Relaxed structures from a DFT study of Cl on Se's site in Sb2Se3 (Pnma)

They can include metastable forms and reference structures, such as a clean host or a free molecule. Learned potentials proposed many of the starting structures, and made any amorphous part.

A periodic cell (ClSb24Se35, charge +1), relaxed in r2SCAN+rVV10:
60
Lattice="0 0 -11.609 0 -11.9659 0 -12.0115 0 0" pbc="T T T"
Sb -4.26 -8.967 -11.165
Sb -4.265 -4.979 -11.158
Sb -4.256 -0.986 -11.165
Se -10.527 -9.006 -10.983
Se -10.508 -1.049 -10.977
Se -10.477 -5.017 -10.925
Se -6.631 -8.962 -10.091
Se -6.627 -1.013 -10.093
Se -6.607 -4.991 -10.047
Sb -11.716 -11.005 -9.634
Sb -11.721 -7 -9.638
Sb -11.727 -3.031 -9.641
Se -3.466 -10.963 -9.356
Se -3.406 -6.986 -9.365
Se -3.414 -2.983 -9.364
Se -9.486 -10.989 -8.139
Se -9.51 -7.004 -8.081
Se -9.519 -3.013 -8.076
Sb -5.63 -10.946 -7.777
Sb -5.558 -6.952 -7.794
Sb -5.565 -2.964 -7.787
Se -0.657 -8.986 -7.294
Se -0.642 -4.988 -7.273
Se -0.65 -0.975 -7.285
Sb -10.217 -8.954 -6.402
Se -4.44 -8.989 -6.386
Se -4.439 -4.952 -6.398
Sb -10.212 -1.077 -6.383
Se -4.436 -0.925 -6.393
Sb -10.304 -5.014 -6.156
Sb -1.892 -10.939 -5.429
Sb -1.743 -6.967 -5.359
Sb -1.735 -2.962 -5.369
Se -7.568 -11.008 -5.166
Se -7.537 -7.034 -5.202
Se -7.531 -3.015 -5.206
Cl -11.532 -10.967 -4.43
Se -11.356 -6.985 -4.318
Se -11.343 -2.997 -4.333
Sb -6.391 -9.011 -3.817
Sb -6.409 -5.019 -3.821
Sb -6.382 -1.022 -3.82
Se -2.469 -8.987 -3.561
Se -2.492 -4.971 -3.557
Se -2.464 -0.961 -3.567
Se -8.55 -8.982 -2.223
Se -8.568 -4.994 -2.241
Se -8.537 -1.011 -2.225
Sb -0.289 -4.969 -2.085
Sb -0.325 -8.949 -1.898
Sb -0.334 -0.97 -1.895
Se -5.369 -10.972 -1.484
Se -5.379 -6.97 -1.489
Se -5.367 -3.008 -1.488
Se -1.502 -6.953 -0.654
Se -1.518 -2.953 -0.672
Se -1.564 -10.93 -0.596
Sb -7.738 -10.985 -0.416
Sb -7.755 -7.007 -0.436
Sb -7.745 -2.996 -0.438

A periodic cell (ClSb24Se35, charge +1), relaxed in r2SCAN+rVV10:
60
Lattice="0 0 -11.609 0 -11.9659 0 -12.0115 0 0" pbc="T T T"
Sb -4.275 -8.963 -11.152
Sb -4.269 -4.972 -11.168
Sb -4.278 -0.984 -11.156
Se -10.455 -9.013 -10.963
Se -10.47 -1.026 -10.98
Se -10.512 -5.016 -10.936
Se -6.645 -8.977 -10.099
Se -6.642 -4.986 -10.096
Se -6.651 -0.998 -10.105
Sb -11.792 -10.997 -9.864
Sb -11.703 -7.031 -9.594
Sb -11.709 -2.998 -9.603
Se -3.453 -10.964 -9.354
Se -3.445 -6.974 -9.359
Se -3.446 -2.981 -9.362
Cl -9.636 -10.99 -8.118
Se -9.507 -7.016 -8.062
Se -9.511 -2.97 -8.074
Sb -5.621 -10.94 -7.758
Sb -5.61 -6.952 -7.79
Sb -5.607 -2.968 -7.782
Se -0.654 -8.977 -7.271
Se -0.622 -4.983 -7.302
Se -0.653 -0.98 -7.276
Se -4.45 -8.943 -6.403
Sb -10.195 -4.996 -6.352
Se -4.456 -4.955 -6.407
Se -4.449 -0.964 -6.402
Sb -10.338 -8.894 -6.127
Sb -10.333 -1.101 -6.146
Sb -1.763 -10.948 -5.352
Sb -1.747 -6.953 -5.388
Sb -1.748 -2.971 -5.391
Se -7.562 -11.004 -5.214
Se -7.55 -7.017 -5.2
Se -7.551 -3.023 -5.197
Se -11.311 -7.004 -4.386
Se -11.318 -2.96 -4.383
Se -11.389 -10.962 -4.274
Sb -6.395 -9.02 -3.837
Sb -6.402 -5.016 -3.81
Sb -6.393 -1.012 -3.838
Se -2.402 -4.971 -3.558
Se -2.482 -8.951 -3.533
Se -2.483 -0.995 -3.538
Se -8.558 -8.985 -2.251
Se -8.567 -4.995 -2.24
Se -8.558 -1.005 -2.25
Sb -0.292 -8.918 -2.02
Sb -0.287 -1.001 -2.023
Sb -0.299 -4.953 -1.849
Se -5.366 -10.969 -1.512
Se -5.368 -6.979 -1.499
Se -5.366 -2.998 -1.499
Se -1.47 -10.933 -0.632
Se -1.527 -6.936 -0.625
Se -1.529 -2.957 -0.624
Sb -7.742 -10.99 -0.451
Sb -7.741 -6.996 -0.447
Sb -7.738 -3.009 -0.44

A periodic cell (ClSb24Se35, charge -1), relaxed in r2SCAN+rVV10:
60
Lattice="0 0 -11.609 0 -11.9659 0 -12.0115 0 0" pbc="T T T"
Sb -4.314 -8.975 -11.126
Sb -4.3 -5.01 -11.137
Se -10.482 -0.964 -11.082
Sb -4.153 -1.022 -11.147
Se -10.53 -8.982 -10.981
Se -10.543 -5.053 -10.951
Sb -12.004 -11.031 -10.072
Se -6.688 -8.994 -10.074
Se -6.682 -5.006 -10.061
Se -6.626 -1.012 -10.095
Sb -11.789 -2.934 -9.708
Sb -11.748 -7.019 -9.498
Se -3.472 -10.974 -9.318
Se -3.52 -6.998 -9.301
Se -3.483 -3.003 -9.321
Cl -9.602 -11.058 -8.158
Se -9.452 -6.998 -8.163
Se -9.518 -2.888 -8.197
Sb -5.669 -10.968 -7.754
Sb -5.68 -2.96 -7.79
Sb -5.686 -6.962 -7.728
Se -0.592 -4.919 -7.452
Se -0.632 -9.024 -7.393
Se -0.688 -0.953 -7.24
Sb -10.18 -4.925 -6.469
Se -4.492 -8.963 -6.385
Se -4.507 -4.954 -6.404
Se -4.481 -0.977 -6.402
Sb -10.301 -8.922 -6.272
Sb -10.335 -1.041 -6.198
Sb -1.739 -6.925 -5.401
Sb -1.69 -10.892 -5.292
Sb -1.705 -2.97 -5.33
Se -7.561 -11.024 -5.175
Se -7.566 -7.035 -5.16
Se -7.562 -3.043 -5.167
Se -11.22 -6.977 -4.65
Se -11.262 -2.991 -4.434
Se -11.304 -10.91 -4.326
Sb -6.364 -9.035 -3.823
Sb -6.384 -5.03 -3.802
Sb -6.368 -1.038 -3.823
Se -2.306 -5.044 -3.554
Se -2.472 -0.997 -3.553
Se -2.342 -8.793 -3.53
Se -8.552 -9.003 -2.239
Se -8.559 -5 -2.223
Se -8.529 -1.025 -2.228
Sb -0.067 -8.46 -1.876
Sb -0.332 -1.048 -1.882
Sb -0.099 -5.368 -1.705
Se -5.347 -10.98 -1.501
Se -5.397 -6.989 -1.456
Se -5.348 -3.016 -1.475
Se -1.536 -10.971 -0.681
Sb -7.815 -7.022 -0.457
Se -1.577 -2.866 -0.514
Sb -7.714 -11.034 -0.408
Se -1.708 -6.966 -0.389
Sb -7.715 -3.003 -0.39

A periodic cell (ClSb24Se35, charge +1), relaxed in r2SCAN+rVV10:
60
Lattice="0 0 -11.609 0 -11.9659 0 -12.0115 0 0" pbc="T T T"
Sb -4.266 -8.961 -11.212
Sb -4.263 -0.991 -11.213
Se -10.458 -9.005 -10.989
Se -10.462 -5.027 -10.979
Sb -4.185 -4.973 -11.03
Se -10.451 -1.045 -10.987
Se -6.647 -8.952 -10.152
Se -6.659 -4.998 -10.227
Se -6.639 -1.024 -10.142
Sb -11.598 -11.004 -9.608
Sb -11.652 -7.018 -9.628
Sb -11.644 -3.022 -9.628
Se -3.462 -10.963 -9.416
Se -3.477 -6.964 -9.344
Se -3.472 -3.003 -9.341
Se -9.454 -10.982 -8.032
Se -9.502 -6.997 -8.036
Se -9.496 -3.003 -8.033
Sb -5.617 -10.943 -7.903
Sb -5.674 -6.971 -7.729
Sb -5.674 -2.945 -7.729
Se -0.627 -8.981 -7.293
Se -0.641 -4.983 -7.284
Se -0.625 -0.988 -7.291
Se -4.481 -8.97 -6.469
Se -4.484 -0.946 -6.47
Se -4.471 -4.954 -6.423
Sb -10.265 -8.985 -6.237
Sb -10.276 -5.004 -6.228
Sb -10.263 -1.02 -6.233
Sb -1.749 -10.951 -5.363
Sb -1.751 -6.957 -5.367
Sb -1.747 -2.976 -5.371
Se -7.513 -7.032 -5.177
Se -7.509 -2.994 -5.175
Cl -7.488 -11.018 -5.071
Se -11.395 -10.97 -4.293
Se -11.386 -6.984 -4.315
Se -11.381 -2.992 -4.313
Sb -6.372 -5.012 -3.866
Se -2.536 -8.958 -3.558
Sb -6.326 -8.883 -3.623
Se -2.51 -4.971 -3.562
Sb -6.326 -1.129 -3.628
Se -2.531 -0.988 -3.559
Se -8.577 -9.021 -2.272
Se -8.575 -4.993 -2.297
Se -8.569 -0.981 -2.265
Sb -0.376 -8.943 -1.99
Sb -0.354 -4.953 -1.985
Sb -0.371 -0.962 -1.993
Se -5.423 -7.043 -1.641
Se -5.415 -2.952 -1.623
Se -5.376 -10.973 -1.483
Se -1.539 -10.931 -0.62
Se -1.539 -6.937 -0.622
Se -1.533 -2.958 -0.623
Sb -7.798 -6.972 -0.486
Sb -7.784 -3.033 -0.473
Sb -7.768 -10.986 -0.396

A periodic cell (ClSb24Se35, charge -1), relaxed in r2SCAN+rVV10:
60
Lattice="0 0 -11.609 0 -11.9659 0 -12.0115 0 0" pbc="T T T"
Sb -4.26 -8.952 -11.17
Sb -4.23 -1.016 -11.15
Sb -4.227 -5.044 -11.144
Se -10.504 -9.025 -11.004
Se -10.502 -5.045 -10.996
Se -10.502 -1.051 -10.997
Se -6.613 -8.931 -10.05
Se -6.601 -0.967 -10.083
Se -6.608 -4.876 -10.032
Sb -11.715 -11.013 -9.667
Sb -11.716 -7.028 -9.666
Sb -11.696 -3.041 -9.651
Se -3.429 -10.959 -9.339
Se -3.45 -6.919 -9.306
Se -3.433 -2.962 -9.305
Se -9.571 -11.002 -8.098
Se -9.545 -7.011 -8.077
Se -9.524 -3.018 -8.09
Sb -5.58 -10.93 -7.84
Sb -5.637 -2.975 -7.84
Sb -5.648 -6.922 -7.746
Se -0.663 -8.983 -7.307
Se -0.65 -4.989 -7.305
Se -0.764 -1.013 -7.349
Se -4.452 -8.914 -6.452
Se -4.471 -4.929 -6.38
Sb -10.297 -9.001 -6.263
Sb -10.265 -5.015 -6.278
Sb -10.377 -1.021 -6.306
Se -4.487 -0.853 -6.315
Cl -7.764 -11.627 -5.51
Sb -1.794 -11 -5.377
Sb -1.779 -6.972 -5.378
Sb -1.778 -3.01 -5.377
Se -7.516 -7.075 -5.168
Se -7.547 -3.094 -5.172
Se -11.389 -7.004 -4.357
Se -11.389 -10.994 -4.328
Se -11.408 -3.015 -4.316
Sb -6.361 -5.076 -3.898
Sb -6.355 -1.021 -3.91
Sb -6.203 -8.998 -3.755
Se -2.542 -8.967 -3.571
Se -2.506 -1.006 -3.562
Se -2.509 -5 -3.548
Se -8.423 -8.953 -2.275
Se -8.524 -0.909 -2.266
Se -8.513 -4.982 -2.228
Sb -0.373 -8.956 -2.023
Sb -0.332 -4.955 -1.994
Sb -0.315 -0.979 -2.025
Se -5.336 -2.918 -1.548
Se -5.294 -10.911 -1.399
Se -5.322 -6.942 -1.416
Se -1.546 -10.944 -0.679
Se -1.532 -2.964 -0.658
Se -1.555 -6.942 -0.645
Sb -7.725 -10.909 -0.462
Sb -7.703 -2.946 -0.492
Sb -7.716 -6.934 -0.401

A periodic cell (ClSb24Se35, atomic moments summing to 0.5 μB), relaxed in r2SCAN+rVV10:
60
Lattice="0 0 -11.609 0 -11.9659 0 -12.0115 0 0" pbc="T T T"
Sb -4.252 -8.958 -11.191
Sb -4.242 -0.989 -11.201
Sb -4.209 -5.022 -11.123
Se -10.48 -9.025 -11.001
Se -10.483 -5.046 -10.993
Se -10.472 -1.056 -10.994
Se -6.621 -8.956 -10.104
Se -6.62 -4.929 -10.104
Se -6.609 -0.981 -10.11
Sb -11.659 -11.018 -9.651
Sb -11.692 -7.032 -9.666
Sb -11.672 -3.038 -9.654
Se -3.439 -10.964 -9.369
Se -3.451 -6.957 -9.333
Se -3.432 -2.967 -9.344
Se -9.517 -10.998 -8.065
Se -9.535 -7.008 -8.067
Se -9.512 -3.023 -8.072
Sb -5.602 -10.956 -7.882
Sb -5.649 -6.95 -7.771
Sb -5.614 -2.956 -7.831
Se -0.652 -8.991 -7.301
Se -0.664 -4.992 -7.303
Se -0.691 -1.009 -7.323
Se -4.489 -8.951 -6.455
Se -4.476 -4.948 -6.415
Se -4.491 -0.932 -6.405
Sb -10.287 -8.993 -6.257
Sb -10.294 -5.012 -6.268
Sb -10.316 -1.026 -6.28
Sb -1.771 -10.985 -5.383
Sb -1.775 -6.975 -5.379
Sb -1.767 -2.993 -5.384
Cl -7.646 -11.422 -5.273
Se -7.542 -6.997 -5.186
Se -7.551 -3.052 -5.167
Se -11.396 -10.988 -4.321
Se -11.399 -6.999 -4.337
Se -11.402 -3.011 -4.316
Sb -6.368 -5.026 -3.866
Sb -6.377 -1.117 -3.794
Sb -6.278 -8.842 -3.75
Se -2.54 -8.976 -3.571
Se -2.519 -4.991 -3.564
Se -2.524 -1.003 -3.566
Se -8.49 -8.951 -2.263
Se -8.551 -0.967 -2.251
Se -8.533 -4.985 -2.235
Sb -0.375 -8.958 -2.017
Sb -0.35 -4.959 -2.011
Sb -0.35 -0.979 -2.02
Se -5.36 -2.947 -1.558
Se -5.328 -10.936 -1.474
Se -5.34 -6.945 -1.449
Se -1.541 -10.946 -0.65
Se -1.543 -6.948 -0.643
Se -1.534 -2.968 -0.649
Sb -7.728 -10.934 -0.456
Sb -7.728 -2.985 -0.463
Sb -7.739 -6.945 -0.414

A periodic cell (ClSb24Se35, charge -1), relaxed in r2SCAN+rVV10 with forces of up to 0.12 eV/Å left:
60
Lattice="0 0 -11.609 0 -11.9659 0 -12.0115 0 0" pbc="T T T"
Se -10.38 -8.993 -11.103
Sb -4.316 -4.942 -11.113
Se -10.447 -1.109 -11.087
Sb -4.324 -1.011 -11.138
Sb -4.234 -8.96 -11.046
Se -10.524 -5.009 -10.935
Se -6.648 -8.976 -10.054
Se -6.691 -0.999 -10.051
Sb -0.291 -10.436 -10.029
Se -6.68 -4.981 -10.008
Sb -0.107 -7.417 -9.884
Sb -11.671 -2.961 -9.787
Se -3.493 -10.975 -9.299
Se -3.488 -6.966 -9.283
Se -3.475 -2.972 -9.308
Se -9.62 -7.13 -8.074
Se -9.519 -2.993 -8.056
Cl -9.602 -10.899 -7.939
Sb -5.681 -6.935 -7.691
Sb -5.634 -2.957 -7.721
Sb -5.669 -10.929 -7.637
Se -0.684 -5.008 -7.245
Se -0.671 -0.966 -7.149
Se -0.675 -9.062 -7.047
Se -4.442 -8.935 -6.36
Sb -10.236 -5.111 -6.428
Se -4.462 -4.948 -6.364
Se -4.43 -0.951 -6.365
Sb -10.254 -8.94 -6.178
Sb -10.318 -1.183 -6.143
Sb -1.743 -11.039 -5.27
Sb -1.73 -6.921 -5.328
Sb -1.725 -3.006 -5.312
Se -7.49 -11.015 -5.121
Se -7.507 -7.012 -5.123
Se -7.511 -3.01 -5.115
Se -11.314 -7.002 -4.304
Se -11.291 -3.006 -4.338
Se -11.402 -11.012 -4.101
Sb -6.333 -9.011 -3.773
Sb -6.369 -4.996 -3.701
Sb -6.305 -1.044 -3.725
Se -2.518 -8.938 -3.493
Se -2.391 -4.988 -3.452
Se -2.478 -1.082 -3.424
Se -8.512 -8.973 -2.208
Sb -0.246 -8.97 -2.207
Se -8.571 -4.995 -2.197
Se -8.517 -0.986 -2.214
Sb -0.211 -1.085 -1.915
Sb -0.211 -4.953 -1.73
Se -5.359 -10.96 -1.438
Se -5.364 -6.965 -1.434
Se -5.421 -2.998 -1.423
Se -1.535 -10.917 -0.724
Se -1.536 -6.979 -0.624
Se -1.549 -3.021 -0.527
Sb -7.741 -10.967 -0.368
Sb -7.74 -6.977 -0.371
Sb -7.909 -2.958 -0.364

A periodic cell (ClSb48Se71, charge +1), relaxed in r2SCAN+rVV10:
120
Lattice="0 11.9659 11.609 0 11.9659 -11.609 -12.0115 0 11.609" pbc="T T T"
Se -0.666 10.988 -7.29
Se -0.663 14.949 -7.285
Sb -1.783 8.998 -5.405
Sb -1.781 12.968 -5.347
Sb -6.377 10.965 -3.813
Se -2.494 7.024 -3.556
Se -2.537 10.952 -3.552
Se -2.538 14.98 -3.551
Se -8.548 10.967 -2.25
Sb -0.325 3.036 -2.05
Sb -0.375 10.98 -1.962
Sb -0.373 14.946 -1.964
Sb -0.363 6.983 -1.92
Sb -0.364 18.946 -1.918
Se -5.379 8.973 -1.501
Se -5.379 12.965 -1.496
Se -5.38 16.955 -1.501
Se -1.54 4.996 -0.639
Se -1.557 8.984 -0.598
Se -1.564 12.965 -0.626
Se -1.556 16.946 -0.597
Se -1.54 20.938 -0.641
Sb -7.752 8.965 -0.444
Sb -7.759 12.96 -0.443
Sb -4.283 6.985 0.442
Sb -4.283 18.953 0.442
Sb -4.285 10.978 0.457
Sb -4.287 14.961 0.455
Se -10.462 10.96 0.635
Se -6.662 6.984 1.501
Se -6.665 10.97 1.504
Se -6.666 14.959 1.504
Sb -11.775 12.972 1.727
Se -3.487 4.991 2.248
Se -3.486 20.941 2.249
Se -3.488 8.979 2.254
Se -3.501 12.968 2.261
Se -3.488 16.953 2.254
Cl -9.623 12.96 3.502
Se -9.51 8.974 3.575
Se -9.511 16.963 3.578
Sb -5.654 5 3.824
Sb -5.652 8.984 3.819
Sb -5.672 12.969 3.838
Sb -5.65 16.955 3.819
Sb -5.655 20.94 3.822
Se -0.644 7 4.31
Se -0.647 10.972 4.329
Se -0.649 14.962 4.326
Se -0.646 18.932 4.306
Se -4.478 3.001 5.185
Se -4.479 6.987 5.189
Se -4.48 10.975 5.191
Se -4.479 14.956 5.191
Se -4.479 18.947 5.189
Se -4.478 22.932 5.185
Sb -10.245 6.934 5.304
Sb -10.242 19.002 5.304
Sb -10.366 10.864 5.49
Sb -10.364 15.067 5.496
Sb -1.786 4.973 6.21
Sb -1.756 12.969 6.237
Sb -1.741 8.966 6.26
Sb -1.743 16.971 6.261
Se -7.545 0.998 6.424
Se -7.55 4.989 6.43
Se -7.568 8.976 6.422
Se -7.584 12.963 6.412
Se -7.565 16.945 6.423
Se -7.548 20.936 6.43
Se -11.358 9.002 7.233
Se -11.357 16.93 7.233
Se -11.374 4.991 7.322
Se -11.41 12.967 7.338
Sb -6.375 2.99 7.796
Sb -6.387 6.982 7.798
Sb -6.397 10.979 7.77
Sb -6.393 14.937 7.773
Sb -6.386 18.934 7.798
Se -2.496 6.946 8.056
Se -2.527 10.984 8.078
Se -2.529 14.952 8.078
Se -8.547 2.993 9.359
Se -8.554 6.982 9.364
Se -8.553 10.968 9.361
Se -8.552 14.953 9.36
Se -8.555 18.943 9.364
Sb -0.32 10.927 9.557
Se -5.381 8.976 10.117
Se -5.379 12.963 10.107
Se -5.381 16.952 10.117
Se -1.471 12.968 11.004
Sb -7.755 4.987 11.166
Sb -7.761 8.972 11.167
Sb -7.758 12.96 11.166
Sb -7.762 16.945 11.166
Sb -4.285 10.97 12.053
Sb -4.286 14.967 12.051
Se -10.46 3.013 12.247
Se -10.493 10.982 12.237
Se -10.493 14.951 12.235
Se -10.5 6.977 12.257
Se -10.501 18.96 12.256
Se -6.661 6.979 13.111
Se -6.658 10.972 13.111
Se -6.659 14.958 13.109
Sb -11.679 4.992 13.633
Sb -11.686 8.992 13.585
Sb -11.673 12.969 13.608
Sb -11.686 16.946 13.582
Sb -11.679 20.95 13.632
Se -3.486 12.968 13.855
Se -9.485 9.004 15.135
Se -9.488 16.93 15.135
Se -9.495 12.965 15.164
Sb -5.65 12.969 15.433
Sb -10.267 10.981 16.976
Sb -10.27 14.953 16.973
Se -11.374 8.979 18.935
Se -11.382 12.969 18.916

A periodic cell (ClSb48Se71, charge -1), relaxed in r2SCAN+rVV10:
120
Lattice="0 11.9659 11.609 0 11.9659 -11.609 -12.0115 0 11.609" pbc="T T T"
Se -0.676 11.018 -7.24
Se -0.647 14.882 -7.094
Sb -1.755 9.006 -5.362
Sb -1.754 12.958 -5.339
Sb -6.313 10.924 -3.808
Se -2.427 6.999 -3.529
Se -2.564 10.879 -3.5
Se -2.562 14.951 -3.503
Sb -0.212 2.98 -2.339
Se -8.512 10.956 -2.282
Sb -0.37 10.997 -2.018
Sb -0.41 14.922 -1.968
Sb -0.364 18.891 -1.95
Sb -0.201 7.053 -1.795
Se -5.387 8.972 -1.487
Se -5.369 12.959 -1.501
Se -5.363 16.933 -1.509
Se -1.523 4.973 -0.749
Se -1.558 8.949 -0.556
Se -1.556 12.925 -0.595
Se -1.555 16.928 -0.556
Se -1.547 20.889 -0.618
Sb -7.825 9.031 -0.432
Sb -7.75 12.959 -0.448
Sb -4.297 7.021 0.446
Sb -4.301 10.981 0.45
Se -10.439 10.791 0.484
Sb -4.271 14.949 0.487
Sb -4.289 18.915 0.459
Sb -0.278 1.544 1.517
Se -6.661 6.984 1.541
Se -6.698 10.978 1.479
Se -6.683 14.943 1.475
Sb -0.187 4.505 1.566
Se -3.477 4.995 2.254
Se -3.503 9 2.26
Se -3.529 12.955 2.284
Se -3.526 16.926 2.289
Se -3.487 20.896 2.257
Se -9.499 9.017 3.545
Se -9.62 16.888 3.549
Cl -9.569 13.086 3.644
Sb -5.66 4.991 3.831
Sb -5.665 8.981 3.838
Sb -5.658 20.911 3.831
Sb -5.698 12.963 3.899
Sb -5.707 16.933 3.885
Se -0.619 14.925 4.312
Se -0.63 18.928 4.326
Se -0.691 6.95 4.383
Se -0.647 10.927 4.383
Se -4.445 2.978 5.166
Sb -10.202 6.996 5.218
Se -4.456 6.995 5.168
Se -4.467 10.982 5.202
Se -4.472 14.942 5.207
Se -4.474 18.908 5.197
Se -4.444 22.894 5.167
Sb -10.252 18.839 5.27
Sb -10.209 15.066 5.394
Sb -10.376 10.907 5.497
Sb -1.733 4.942 6.231
Sb -1.715 8.875 6.282
Sb -1.756 12.845 6.279
Sb -1.718 17.038 6.259
Se -7.489 0.969 6.421
Se -7.498 4.982 6.419
Se -7.525 8.976 6.438
Se -7.51 20.914 6.446
Se -7.533 12.95 6.474
Se -7.516 16.927 6.475
Se -11.32 9 7.239
Se -11.341 4.968 7.323
Se -11.349 16.905 7.311
Se -11.429 12.9 7.452
Sb -6.311 2.973 7.778
Sb -6.328 6.979 7.793
Sb -6.342 10.962 7.828
Sb -6.35 14.931 7.832
Sb -6.345 18.927 7.868
Se -2.516 14.967 8.041
Se -2.521 6.924 8.097
Se -2.498 10.963 8.119
Se -8.506 2.976 9.303
Se -8.513 6.97 9.334
Se -8.537 10.96 9.368
Se -8.531 14.941 9.39
Se -8.551 18.92 9.368
Sb -0.228 10.848 9.674
Se -5.376 8.943 10.131
Se -5.367 12.934 10.14
Se -5.371 16.954 10.139
Se -1.544 12.99 10.836
Sb -7.743 4.952 11.149
Sb -7.803 8.909 11.176
Sb -7.751 12.932 11.19
Sb -7.755 16.961 11.184
Sb -4.288 10.91 12.037
Se -10.354 2.994 12.113
Se -10.464 7.106 12.139
Sb -4.245 14.942 12.107
Se -10.464 11 12.248
Se -10.485 18.877 12.249
Se -10.484 14.919 12.275
Se -6.685 6.941 13.104
Se -6.647 10.939 13.127
Se -6.631 14.942 13.142
Sb -11.693 8.96 13.433
Sb -11.643 20.97 13.461
Sb -11.658 12.95 13.649
Sb -11.694 16.907 13.602
Se -3.477 12.932 13.858
Se -9.495 8.903 15.121
Se -9.468 16.918 15.134
Se -9.472 12.899 15.186
Sb -5.657 12.943 15.46
Sb -10.239 10.815 16.926
Sb -10.266 14.921 16.968
Se -11.362 8.935 18.979
Se -11.37 12.949 18.958

A periodic cell (ClSb24Se35, charge -1), relaxed in r2SCAN+rVV10 with forces of up to 0.16 eV/Å left:
60
Lattice="0 0 -11.609 0 -11.9659 0 -12.0115 0 0" pbc="T T T"
Sb -4.305 -8.957 -11.116
Sb -4.286 -4.979 -11.13
Se -10.465 -0.981 -11.091
Sb -4.163 -0.985 -11.129
Se -10.522 -9.005 -10.964
Se -10.519 -5.069 -10.941
Sb -12.005 -11.033 -10.128
Se -6.68 -8.986 -10.07
Se -6.671 -4.988 -10.062
Se -6.623 -1.004 -10.099
Sb -11.796 -2.958 -9.757
Sb -11.75 -7.035 -9.463
Se -3.478 -10.961 -9.309
Se -3.509 -6.981 -9.295
Se -3.486 -2.987 -9.312
Se -9.434 -7.009 -8.165
Se -9.499 -2.909 -8.214
Cl -9.542 -11.081 -8.117
Sb -5.69 -2.954 -7.78
Sb -5.686 -10.958 -7.738
Sb -5.686 -6.948 -7.734
Se -0.587 -4.928 -7.458
Se -0.61 -9.045 -7.397
Se -0.667 -0.959 -7.243
Sb -10.167 -4.923 -6.494
Se -4.489 -8.948 -6.391
Se -4.506 -4.942 -6.397
Se -4.479 -0.967 -6.404
Sb -10.287 -8.937 -6.255
Sb -10.301 -1.057 -6.221
Sb -1.745 -6.938 -5.385
Sb -1.671 -2.978 -5.367
Sb -1.657 -10.894 -5.3
Se -7.535 -11.019 -5.172
Se -7.554 -7.034 -5.169
Se -7.546 -3.036 -5.172
Se -11.22 -6.983 -4.642
Se -11.249 -3.001 -4.44
Se -11.27 -10.933 -4.347
Sb -6.329 -9.021 -3.847
Sb -6.357 -5.023 -3.821
Sb -6.337 -1.038 -3.828
Se -2.279 -5.059 -3.557
Se -2.473 -1.009 -3.569
Se -2.325 -8.797 -3.524
Se -8.529 -8.993 -2.25
Se -8.545 -5.003 -2.241
Se -8.511 -1.016 -2.244
Sb -0.021 -8.426 -1.872
Sb -0.343 -1.079 -1.915
Sb -0.066 -5.394 -1.704
Se -5.342 -10.968 -1.492
Se -5.384 -6.978 -1.464
Se -5.34 -3.015 -1.495
Se -1.561 -11.019 -0.698
Sb -7.794 -7.02 -0.475
Se -1.559 -2.882 -0.515
Sb -7.715 -11.031 -0.414
Se -1.696 -6.964 -0.373
Sb -7.71 -3.014 -0.421
